Computed values

With HISS, we obtain for LaSbO4 [C2/c] a calculated bandgap energy of 5.43 eV. Calculations on SrPdH6 [R-3m] (-0.75% strain applied along the [0001] axis) with OFR2 yield a calculated bandgap energy of 1.93 eV. In the lab, CuGaO2 (R-3m) shows a band gap of 2.55 eV (powder, optical absorption). Calculations on delafossite CuGaO2 [R-3m] with hybrid DFT (HSE06) yield a calculated bandgap energy of 2.42 eV. Calculations on Y2NiAuC [P4/mmm] with optB86b-vdW yield a calculated bandgap energy of 0.00 eV.